First-principles data

Compound	Space group	System	Method	Remark	Mean atomic volume [Å³ per atom]	experiment
V5Mn4Cu	P4/mmm	-	PBEsol	-	11.6	-
C8H18N2O4	C2/m	pressure: 6 GPa	PET-OMat-S+D3(BJ) (machine-learned potential)	-	6.6	C8H18N2O4 (C2/m) at ambient pressure: volume 8.38 Å³/atom (298 K, diffraction)
intermetallic Sc4CuAuAg6	I4mm	-	HSE06	-	18.4	-
intermetallic CuPtNi2Al2	Amm2	-	HSE06	-	12.6	-
W3Sn	Pm-3n	-	LDA	-	16.1	-
SrPbO3	Pm-3m	-	r2SCAN	-	15.1	SrPbO3 (Pnma): volume 14.54 Å³/atom (diffraction)
Rb2Sb2SSe3	P1	-	r2SCAN	-	36.1	-
intermetallic MoW2Al6	C222	pressure: 6 GPa	CHGNet 0.3.0 (machine-learned potential)	-	14.8	-
Li2RuO3	C2/c	C2 order with 56% unlike pairs	PBEsol	doubtful	8.6	-
cinnabar (HgS)	-	-	rev-vdW-DF2	-	24.1	volume 23.55 Å³/atom (diffraction)
In4PSb3	R3m	-	PBEsol	-	32.2	-
NaGaHfTe4 (sodium gallium hafnium telluride)	Cm	-	PBEsol	-	31.4	-
wolframite-type MgWO4	P2/c	-	PET-OMAD-S (machine-learned potential)	-	11.0	volume 10.98 Å³/atom (diffraction)
Ag2B2S2TeSe	C2	-	SCAN+rVV10	-	18.1	-
intermetallic La4RuAg2	C2/m	pressure: 6 GPa	r²SCAN+SOC	-	24.5	-
L12 PtCu3	-	-	PBEsol	-	12.3	-
intermetallic Co6Al	R-3	pressure: 6 GPa	r2SCAN	-	10.9	-
ZrTi6Sn4	R-3m	+2% biaxial strain in the (0001) plane	r2SCAN	-	19.9	-
Nb2MoO8 (niobium molybdenum oxide)	Cmm2	+2% (001) biaxial strain	PET-OMAD-S (machine-learned potential)	-	14.4	-
Zr2Nb2C3 (zirconium niobium carbide)	C2/m	-	HISS	-	13.5	-
Cs3KRb2Se6	Imm2	-	SevenNet-l3i5 (machine-learned potential)	-	45.7	-
intermetallic TiRhCoIn	I-4m2	-	PBEsol	-	14.5	-
intermetallic Ti2CrRu	Fm-3m	-	rSCAN	-	14.6	-
Ti2MnPt2CuSn2	P-4m2	-	MACE-MPA-0 (machine-learned potential)	-	16.1	-